{"formula": "Sr2HfTiO6", "sg": "Fm-3m", "xc": "vdW-DF-C09", "volume per atom [Å^3/atom]": 12.8}
{"formula": "ZrTaIr2Si2", "sg": "Pmn21", "case": "neutral antisite iridium on the zirconium sublattice, 24-atom cell, from the pure elements", "xc": "r²SCAN", "E_form [eV]": 2.64}
{"formula": "NiCu3", "sg": "R-3m", "case": "(11-20) surface, 7.4 Å film", "xc": "GGA-PBE", "WF [eV]": 4.21}
{"formula": "BiSbTe3", "case": "2D slab", "xc": "HSE", "electron affinity (EA) [eV]": 4.20}
{"formula": "Sn2GeSi21", "sg": "Cm", "xc": "PW91", "remark": "doubtful: the gap is so narrow that the bands may be inverted", "directionally averaged hole effective mass (harmonic mean) [mₑ]": 0.236}
{"formula": "In2S3", "sg": "P61", "case": "aluminum atom occupying an indium lattice site (5-fold site), 1 in 12", "xc": "GGA-PBEsol", "unit-cell parameter a [angstrom]": 6.872, "unit cell dimension c [angstrom]": 18.54, "average bond length at the dopant site (5 nearest neighbors) [angstrom]": 2.398, "lattice volume change on a per-atom basis [%]": -1.512}
{"formula": "HfZr3CN3", "sg": "Amm2", "xc": "GGA-PBEsol", "unit-cell parameter a [angstrom]": 3.229, "lattice parameter b [angstrom]": 6.473, "unit cell dimension c [angstrom]": 9.135}
{"formula": "Li4Ag2PbBi (11-20) surface", "sg": "R3m", "case": "7.1 Å film", "xc": "GGA-PBEsol", "surface energy per unit area [J/m2]": 0.66}
{"formula": "SbAsO4", "sg": "P21/m", "case": "sheet, 2 layers", "xc": "SevenNet-0+D3(BJ) (machine-learned potential)", "energy of cleavage [J/m2]": 0.53}
{"formula": "4H-SiC", "sg": "P63mc", "experiment": "formation enthalpy = -66.6 kJ/mol (4H)", "xc": "DFT-LDA", "remark": "doubtful: it includes the strain energy of another functional's geometry", "formation enthalpy [eV atom⁻¹]": -0.28}
{"formula": "Ge7Si3", "sg": "Cm", "case": "neutral interstitial germanium, 30-atom cell", "xc": "TASK", "calculated max. energy gap near EF [eV]": 0.262, "calculated energy separation between the highest filled and lowest empty states [eV]": 0.262}
{"formula": "beta-MoB", "sg": "Cmcm", "case": "neutral B vacancy, 28-atom cell, Mo-rich", "xc": "DFT-LDA", "remark": "doubtful: it includes the strain energy of another functional's geometry", "E_form [eV]": 0.21}
{"formula": "PbGeSi6C6Sn2", "sg": "Pm", "case": "2D slab, 1 layer", "xc": "r2SCAN+SOC", "remark": "doubtful: it includes the strain energy of another functional's geometry", "formation enthalpy [eV atom⁻¹]": 0.28}
{"formula": "ZrTiO4 (1 0 0) surface", "sg": "I-4m2", "case": "3.9 Å film", "experiment": "bulk ZrTiO4 (alloy, Pbcn): band gap = 3.65 eV (diffuse reflectance at room temperature)", "xc": "GGA-PBEsol", "calculated direct gap Eg,dir [eV]": 3.848}
{"formula": "PbS", "case": "2D slab", "xc": "HSEsol", "ionisation energy [eV]": 4.75}
{"formula": "fluorite-type CoSi2 (1 1 1) surface", "sg": "Fm-3m", "case": "12.3 Å film", "xc": "GGA-PBE", "mean density of states in a window of roughly ±0.2 eV centred on EF [states/eV per atom]": 0.514}